{"compound": "orthorhombic ordered PbSe0.5Te0.5", "space_group": "Pmm2", "system": "neutral tellurium self-interstitial (Te_i), 32-atom cell, chemical potentials of the pure elements", "method": "HSE06", "remark": "doubtful: it includes the strain energy of another functional's geometry", "defect formation energy [eV]": 1.38}
{"compound": "AlSnS2", "space_group": "R-3m", "method": "PBEsol", "lowest optical phonon at the zone centre (negative if imaginary) [cm⁻¹]": 14.18}
{"compound": "monoclinic HfTa2WC4", "space_group": "P2/m", "method": "r2SCAN", "volume [Å³/atom]": 11.2}
{"compound": "ScPd", "space_group": "Cmcm", "system": "(110) surface, 9.4 Å film", "method": "HSEsol", "remark": "doubtful: it includes the strain energy of another functional's geometry", "surface energy [J/m2]": 1.61}
{"compound": "monoclinic Li4ZrTiO6", "space_group": "C2", "method": "PBEsol", "mean electron mass [m_e]": 0.99}
{"compound": "A15 V3Au", "space_group": "Pm-3n", "system": "Zn substituting for Au, 1 in 8", "method": "HSE06", "substitution energy [eV]": -0.07}
{"compound": "orthorhombic strontium digermanide", "space_group": "Pnma", "system": "neutral vacant germanium site (Va_Ge) (site 1 of 3), in the germanium-rich limit, using a cell of 24 atoms", "method": "PBEsol", "defect formation energy [eV]": 1.24}
{"compound": "cubic indium digermanate", "system": "cobalt-on-indium substitution (Co_In), site fraction 1/8", "method": "r2SCAN+rVV10", "substitution energy [eV]": 2.94}
{"compound": "monoclinic SnPt2S2Se4", "space_group": "C2/m", "system": "2D form, 1 ML", "method": "rVV10", "cleavage energy [J/m2]": 0.45}
{"compound": "orthorhombic NiSbO2", "space_group": "C2221", "method": "r2SCAN+rVV10", "density of states within about 0.4 eV of the Fermi level [states/eV per atom]": 0.128, "spin polarisation near the Fermi level [%]": -64.80, "largest spin moment on one atom [μB]": 1.053}
{"compound": "monoclinic Al2Si2O7", "space_group": "P21/c", "system": "neutral vacant aluminum site (Va_Al), 44-atom cell, chemical potentials of the pure elements", "method": "r2SCAN+D4", "remark": "doubtful: it includes the strain energy of another functional's geometry", "defect formation energy [eV]": 13.49}
{"compound": "tetragonal CuHf2Bi3", "space_group": "P-4m2", "system": "neutral hafnium self-interstitial (Hf_i), 24-atom cell, chemical potentials of the pure elements", "method": "r2SCAN", "defect formation energy [eV]": 1.37}
{"compound": "tetragonal CaMg6VO8", "space_group": "P4/mmm", "system": "neutral vacant oxygen site (Va_O) (next to 5 Mg and 1 V), 32-atom supercell", "method": "SCAN+rVV10", "net spin moment of the cell [μB]": 6, "largest spin moment on one atom [μB]": 2.580}
{"compound": "trigonal Ru3Pt2Ni", "space_group": "P3m1", "method": "r2SCAN", "remark": "without LO-TO splitting", "top optical phonon [cm-1]": 283}
{"compound": "monoclinic TaMoS3Te", "space_group": "Pm", "system": "nitrogen-on-sulfur substitution (N_S) (site 1 of 6), site fraction 1/12", "method": "r2SCAN", "density of states within about 0.4 eV of the Fermi level [states/eV per atom]": 0.381}
{"compound": "orthorhombic Bi2Se2Te (010)", "space_group": "Immm", "system": "8.7 Å thick film", "method": "HISS+SOC", "theoretical smallest direct gap [eV]": 0.574, "measured": "bulk Bi2Se2Te (alloy, R-3m): band gap = 0.25 eV (ARPES at 10-80 K)"}
{"compound": "cubic Ca3SbBr3", "space_group": "Pm-3m", "system": "neutral vacant antimony site (Va_Sb), 28-atom cell, chemical potentials of the pure elements", "method": "MACE-MPA-0 (machine-learned potential)", "defect formation energy [eV]": 3.33}
{"compound": "orthorhombic In2Al5Sb7", "space_group": "Imm2", "system": "neutral vacant antimony site (Va_Sb) (site 1 of 4), 28-atom cell, chemical potentials of the pure elements", "method": "LDA", "remark": "doubtful: it includes the strain energy of another functional's geometry", "defect formation energy [eV]": 2.83}
{"compound": "FeTi2Si2", "space_group": "C2/m", "system": "(010) surface, 3.7 Å film", "method": "r2SCAN+rVV10", "remark": "doubtful: it includes the strain energy of another functional's geometry", "surface energy [J/m2]": 2.71}
{"compound": "monoclinic Rb2IrO2F4", "space_group": "C2/m", "method": "PBEsol", "lowest optical phonon at the zone centre (negative if imaginary) [cm⁻¹]": 60.63}
{"compound": "La2PtGa", "space_group": "P21/m", "method": "PBEsol", "density of states within about 0.2 eV of the Fermi level [states/eV per atom]": 0.985, "shear modulus (Hill average) [GPa]": 11.14, "Young's modulus (Hill average) [GPa]": 31.64, "Poisson's ratio (Hill average)": 0.420, "longitudinal speed of sound in a polycrystal [km/s]": 3.032, "transverse speed of sound in a polycrystal [km/s]": 1.125}
{"compound": "orthorhombic Sc2AlSi2", "space_group": "Immm", "system": "neutral vacant silicon site (Va_Si), 40-atom supercell", "method": "r2SCAN", "density of states within about 0.4 eV of the Fermi level [states/eV per atom]": 0.439}
{"compound": "orthorhombic SrGeOSe2 (100)", "space_group": "P212121", "system": "9.3 Å thick film", "method": "LDA", "ionization energy [eV]": 5.67}
{"compound": "orthorhombic BaMnRhP2", "space_group": "F222", "method": "PBEsol", "theoretical band gap [eV]": 0.00}